Pb2SnTiO6 (P4mm) | PBE0 | calculated energy gap 3.72 eV
RhCuAl4 (I422, #97), +2% uniaxial deformation along [001], cell otherwise fixed | PBEsol | longitudinal stress in uniaxial tension (+) or compression (−) 3.837 GPa
Cr2MoN3 (P-62m, #189), P-62m site ordering, fraction of unlike pairs = 42% | PBE (remark: doubtful) | V/N 8.9 A^3/atom
Na3AgS2 (Ibam, #72) | r2SCAN | direction-averaged hole mass mh (harmonic mean) 1.281 m₀
GeBiSbTe4 (R3m), -1.2% uniaxial strain along [1-100] | LDA | calculated minimum direct band gap 0.236 eV [lab value: unstrained GeBiSbTe4 (trigonal, R-3m): band gap = 0.2 eV]
KAlTe2 (I4/mcm), -1% biaxial strain in the (001) plane | MACE-MPA-0 (machine-learned potential) | V/N 33.2 A^3/atom
InGaSSe (P3m1, #156), +1.2% equibiaxial strain in (0001) | LDA | energy difference ΔE with respect to the unstrained lattice 2.074 meV per atom | average in-plane stress (tensile positive) 1.265 GPa
Zr3TiN2 (Pm) | PBEsol | min. Ti–1NN distance 2.091 Å | maximum first-shell bond length around titanium 2.102 Å
LiO8 (C2/m, #12), +2% equibiaxial strain in (001) | rev-vdW-DF2 | V/N 10.7 A^3/atom
Y2InGaO6 (P-6m2, #187), [11-20] axis strained uniaxially by +2% | r2SCAN | average electron effective mass 0.41 m₀
TiW (Cmmm), -1.5% uniaxial strain along [010] | r2SCAN | electronic density of states near the Fermi level (within about 0.2 eV) 1.307 states/eV per atom | mean carrier speed at the Fermi energy 4.139 10⁵ m/s | energy difference ΔE with respect to the unstrained lattice 3.134 meV per atom | longitudinal stress in uniaxial tension (+) or compression (−) -3.985 GPa
MgCd2ZnS4 (P3m1, #156), [11-20] axis strained uniaxially by -0.8% | mBJ | calculated energy gap 2.88 eV
PbSn4S5 (I4/mmm, #139), +0.75% equibiaxial strain in (001) | PBEsol | a 4.116 Å | cell length c 28.85 Å | crystallographic density Dx 5.725 g/cm^3 | mean nearest-neighbor separation 2.845 Å | min. S–1NN distance 2.821 Å | maximum first-shell bond length around sulfur 2.951 Å [lab value: unstrained PbSn4S5 (montesite): density = 5.66 g/cm³ (natural, massive; species status uncertain)]
beta-lithium aluminide (Fd-3m, #227) | SCAN | electronic density of states near the Fermi level (within about 0.2 eV) 0.119 states/eV per atom
AgAl (R-3m, #166), starting from the CuPt-type structure | r2SCAN | V/N 16.4 A^3/atom
Sr2Hg4TlIn (R-3m, #166), -3.6% uniaxial deformation along [0001], cell otherwise fixed | MACE-MPA-0 (machine-learned potential) | energy difference ΔE with respect to the unstrained lattice 6.420 meV per atom | longitudinal stress in uniaxial tension (+) or compression (−) -2.179 GPa
Cd2SO (P4/mmm), -0.5% biaxial strain in the (110) plane | r2SCAN | V/N 16.7 A^3/atom
ordered Ga0.25Al0.75N (P-43m, #215), strained +5.4% in shear between [001] and [110] | CHGNet 0.3.0 (machine-learned potential) | energy difference ΔE with respect to the unstrained lattice 10.42 meV per atom | shearing stress 5.541 GPa
Cs2FI (R-3m, #166), at a pressure of 6 GPa | PBE | lowest q = 0 optical phonon frequency ν_opt (minus sign if imaginary) 65.85 1/cm | orientationally averaged electronic relative permittivity εr,∞ 3.234
VW2NbS8 (P3m1, #156), +2.25% equibiaxial strain in (0001) | PBE+D3(BJ) | a 3.259 Å | cell length c 23.69 Å | crystallographic density Dx 5.854 g/cm^3 | mean nearest-neighbor separation 2.422 Å | min. V–1NN distance 2.374 Å | maximum first-shell bond length around vanadium 2.380 Å
GaAlO3 (Cm, #8), +0.5% equibiaxial strain in (001) | PBE+D3(BJ) | calculated energy gap 2.90 eV [lab value: GaAlO3 (alloy, R-3c): band gap = 6.45 eV (film, XPS energy-loss onset)]
Ni6BC2 (P-62m) | LDA | V/N 8.3 A^3/atom
TiSn2S5Se (P3m1, #156), [0001] axis strained uniaxially by +1.5% | HSEsol (remark: doubtful: the step to a band edge, which was taken from another method's bands, may not hold here) | calculated minimum direct band gap 0.885 eV
CrNbS4 (Cmmm, #65) | PET-OMat-S (machine-learned potential) (remark: without LO-TO splitting) | highest Γ-point phonon frequency 389 1/cm